According to GGA-PBEsol, monoclinic In4Ga2P3As3 (Cm) has a ΔEf of -0.22 eV/atom.
According to GGA-PBE, pyrite IrO2 has a mean atomic volume of 10.0 A^3/atom. In experiments on IrO2 (P42/mnm), the volume is 10.68 Å³/atom (diffraction).
According to optB86b-vdW, PtNi2 (Immm) has an average DOS within approximately ±0.2 eV of the Fermi level of 1.508 states/eV per atom, a Fermi velocity averaged over the Fermi surface of 2.672 10⁵ m/s, a spin polarization near the Fermi level of -66.38 % and a largest local magnetic moment (spin contribution) of 0.668 μ_B.
According to GGA-PBE, hexagonal Au2AgSb (P-6m2) has a ΔEf of 0.11 eV/atom.
At the GGA-PBE level, NbMo3N4 (P-6m2) (-2% biaxial strain in the (10-10) plane) shows an average DOS within approximately ±0.2 eV of the Fermi level of 0.335 states/eV per atom.
According to RPBE, a two-dimensional crystal of Sb2Te3 has a computed VBM–CBM gap of 0.79 eV.
According to GGA-PBE, A-type Lu2O3 (P-3m1) (+1.6% uniaxial strain along [0001], other dimensions held) has a computed VBM–CBM gap of 3.97 eV. Experimentally, unstrained Lu2O3 (Ia-3) has a band gap of 5.79 eV (optical spectra).
At the GGA-PBEsol level, orthorhombic Mn2Fe3Ni7 (Fmmm) (+0.5% biaxial strain in the (001) plane) shows a distance from Mn to its farthest first-shell neighbor of 2.545 angstrom and a strain along the (001) plane normal of -0.311 %.
At the optB88-vdW level, rhombohedral AlB4N5 (R3m) shows a computed VBM–CBM gap of 3.21 eV.
According to GGA-PBE, cubic Ti2C has an average DOS within approximately ±0.4 eV of the Fermi level of 0.525 states/eV per atom.
At the r²SCAN level, cubic PbHfO3 (Pm-3m) (remark: doubtful: it includes the strain energy of another functional's geometry) shows a ΔEf of -2.83 eV/atom.
According to rev-vdW-DF2, ZrSSe (P3m1) has an incompressibility of 37 GPa.